DFT results

Mo2 Pt3 in P3m1, at 12 GPa; LAK; density of states within about 0.2 eV of the Fermi energy 0.780 states/eV per atom
wolframite-type NiWO₄; PBEsol+SOC; maximum local spin moment 1.523 μB; magnitude of the largest atomic orbital magnetic moment 0.157 μB [experiment: ordered moment 2.25 μB (single crystal, for Ni, single-crystal neutron diffraction)]
Li2 Mo1 Na1 O4 in P4̄2₁m; LDA; net magnetic moment μ 0.06 μB per atom
As4 Bi5 S1 in Immm; PET-OMat-S (machine-learned potential); heat of formation -0.01 eV/atom
BaGa2GeO6 in R3, R3 order with 67% unlike pairs; PBEsol; volume per atom 13.9 Å^3/atom
Co1 Fe1 Pd4 Si10 in C2/m; PBEsol; density 6.600 g cm⁻³; average nearest-neighbor distance ⟨d_NN⟩ 2.454 angstrom; unit-cell parameter a 5.674 angstrom; b-axis length 14.88 angstrom; unit-cell edge length c 5.639 angstrom; angle between the a and c axes of the conventional cell 119.8 °
As2 K2 Sn1 in Ibam, +1.6% uniaxial strain along [010], other dimensions held; HSE06; calculated smallest direct gap 1.777 eV; total energy per atom referenced to zero strain 0.872 meV per atom; tension-positive uniaxial stress 0.541 GPa
Pt1 S6 Ti2 in P3̄m1; r2SCAN+D3(BJ); volume per atom 19.1 Å^3/atom
MnFe4Pt2Ni in Pm; r2SCAN; net magnetic moment μ 2.16 μB per atom
Mg1 O6 Zn5 in C222, +0.8% biaxial strain in the (010) plane; r2SCAN; electron effective mass m* 0.23 m_e
Hg1 S1 Se3 Zn3 in Cm; MS1; direction-averaged hole mass m_h (harmonic mean) 0.243 m_e
Br6 Ge1 Sr1 in R3̄m; r2SCAN; volume per atom 37.2 Å^3/atom
Fe8 Pd1 Pt1 in Cmmm; HLE17; density of states within about 0.2 eV of the Fermi energy 0.646 states/eV per atom; spin polarization near E_F -63.93 %; maximum local spin moment 2.857 μB
Mo6MnFeAl4C4 in Cm, +2.4% uniaxial strain along [010]; r2SCAN; density of states within about 0.4 eV of the Fermi energy 0.455 states/eV per atom; spin polarization near E_F -17.89 %; maximum local spin moment 2.277 μB; total energy per atom referenced to zero strain 6.039 meV per atom; tension-positive uniaxial stress 6.149 GPa
K1 Rb1 Te1 Zn1 in F4̄3m; optB88-vdW (remark: without LO-TO splitting); highest-frequency Γ mode without LO–TO splitting 103 cm-1
Hg6 Se5 Te1 in P3̄m1, on the lattice of Sn6Se5Te; TASK (remark: doubtful); density of states within about 0.4 eV of the Fermi energy 0.424 states/eV per atom